Experiment gives unstrained AuNb3 (Pm-3n) a volume of 17.56 Å³/atom (diffraction). We ran r2SCAN meta-GGA on A15 AuNb₃ (biaxial ε_∥ = -3.6%, (001) plane) and found that its volume is 16.9 Å³ per atom. We ran DFT (PBEsol) on cubic NbRhV₄ (F-43m) and found that its volume is 13.9 Å³ per atom. When rhombohedral CoMgNi₃O₈ (R-3m) (biaxial ε_∥ = -1.5%, (11-20) plane) is calculated with PET-OMAD-S (machine-learned potential), the volume is 9.8 Å³ per atom. We ran r2SCAN meta-GGA on monoclinic CoFeGe₄Y₂ (C2) (biaxial ε_∥ = +2.25%, (001) plane) and found that its volume is 18.0 Å³ per atom. We ran r2SCAN meta-GGA on tetragonal La₄S₇Sb (P-4m2) and found that its volume is 23.8 Å³ per atom. We ran PET-MAD-S 1.6 (machine-learned potential) on La2YO2 (I4/mmm) (+3.6% uniaxial strain along [100]) and found that its volume is 28.5 Å³ per atom. We ran MACE-MPA-0 (machine-learned potential) on hexagonal CuNb₂ (P6₃/mmc) and found that its volume is 16.3 Å³ per atom. We ran MACE-MPA-0 (machine-learned potential) on tetragonal Li₃O₄Rh (I4/mmm) and found that its volume is 11.2 Å³ per atom. When tetragonal MgNi₄Si₃Y₂ (P-4m2) is calculated with DFT (PBEsol), the volume is 15.1 Å³ per atom. When tetragonal As₂Ba₃Ni₂O₁₂Sr (P-4m2) is calculated with r2SCAN meta-GGA, the volume is 11.8 Å³ per atom. When SnGe5S2Se4 (C2/m) is calculated with DFT (PBEsol), the volume is 21.8 Å³ per atom. We ran r²SCAN+D3(BJ)-ATM on triclinic C₁₀H₈Cl₂AgI₂N₂ (P-1) (biaxial ε_∥ = -2.4%, (001) plane) and found that its volume is 13.4 Å³ per atom. We ran AM05 on monoclinic Hf₂NiPtSi₄ (Pm) (biaxial ε_∥ = +0.75%, (001) plane) and found that its volume is 14.6 Å³ per atom. When cubic Ag₇Pb (Fm-3m) is calculated with WC, the volume is 17.9 Å³ per atom. When tetragonal CP₂Sc₄ (I4/mmm) is calculated with DFT (PBEsol), the volume is 17.3 Å³ per atom. We ran DFT (PBEsol) on tetragonal In₂LaPdPt (P4/nmm) and found that its volume is 22.0 Å³ per atom. When trigonal Al₂N₂NbV₃ (P3m1) (biaxial ε_∥ = +3%, (11-20) plane) is calculated with DFT (PBEsol), the volume is 12.5 Å³ per atom. We ran PET-OMat-S (machine-learned potential) on trigonal Cl₆Hf₂Rb (P-31m) and found that its volume is 29.3 Å³ per atom. We ran SevenNet-0 (machine-learned potential) on tetragonal AlNSmTi₂ (P4/mmm) (pressurized to 3 GPa) and found that its volume is 16.9 Å³ per atom. When monoclinic Cd₄SSe₃ (C2/m) is calculated with r2SCAN meta-GGA, the volume is 22.4 Å³ per atom. When Rb2TeO2F4 (I4/m) is calculated with SevenNet-0 (machine-learned potential), the volume is 21.0 Å³ per atom. When orthorhombic Hf₃OSi (Cmcm) is calculated with DFT (PBEsol), the volume is 15.5 Å³ per atom. When triclinic Cd₅S₂Se₂Te (P-1) is calculated with DFT (PBEsol), the volume is 22.2 Å³ per atom. When trigonal Ga₆S₃Se₂Te (P3m1) is calculated with DFT-LDA, the volume is 22.7 Å³ per atom.